Computed values

orthorhombic HgCu4Zr4Ge (Cmmm) by rVV10 => calculated E_gap 0.0 eV
monoclinic Ni2PdCoSi8 (Cm), (010) in-plane biaxial strain of +0.8% by r²SCAN => calculated E_gap 0.0 eV
tetragonal Cd2Ru2LaB (P4/mmm), (001) in-plane biaxial strain of +4.5% by PBE => DOS near EF (about ±0.2 eV) 0.502 states/eV per atom
rhombohedral PbSi5N8 (R-3m) by PBEsol => conduction-band effective mass 0.29 m0
trigonal Zn2CaP2 (P-3m1), (0001) in-plane biaxial strain of +2% by PET-MAD-S 1.6 (machine-learned potential) => volume per atom 20 Å³/atom; vs experimental value: unstrained Zn2CaP2 (P-3m1): volume 19.31 Å³/atom (diffraction)
AlInAs2 (P3m1) by LDA => DOS near EF (about ±0.4 eV) 0.226 states/eV per atom
rhombohedral ordered GaP0.5As0.5 (R3m), fixed In2PAs cell by PET-OMat-S (machine-learned potential) (remark: without LO-TO splitting) => highest optical phonon frequency at Γ 271 cm^-1
monoclinic Ni7PtSi8 (Cm), uniaxial strain ε = -3% along [010] by GFN1-xTB (tight binding) (remark: doubtful: it relaxed to a cell whose proportions differ from the given one's by over 8%) => volume per atom 14 Å³/atom
tetragonal Hf3CaSr2O9 (P4/mmm), at 4.5 GPa by LDA => conduction-band effective mass 0.45 m0
tetragonal GaAuScY (P4_2/mmc) by PBEsol => density 8.086 g/cm³, ⟨dNN⟩ 2.990 angstrom
cubic strontium titanium trioxide, at 16 GPa by PBE => lowest q = 0 optical phonon frequency ν_opt (minus sign if imaginary) 123.7 cm^-1, relative permittivity εr (electronic contribution, averaged over directions) 6.192, mean long-wavelength refractive index 2.488, Δn (ne − no) 0.000; vs experimental value: SrTiO3 (Pm-3m) at ambient pressure: electronic permittivity 6.2 (square of refractive index), refractive index 2.49 (average index); SrTiO3 (phase not stated) at ambient pressure: size of the birefringence 0.001 (single crystal, 99% 18O-substituted, ferroelectric, approximate low-temperature maximum, zero field, rotating analyzer)
1T-HfS2 (P-3m1), +3% biaxial strain in the (0001) plane by r²SCAN => calculated E_gap 1.1 eV; vs experimental value: unstrained HfS2 (P-3m1): band gap 2.06 eV (20 K, transmittance and thermoreflectance)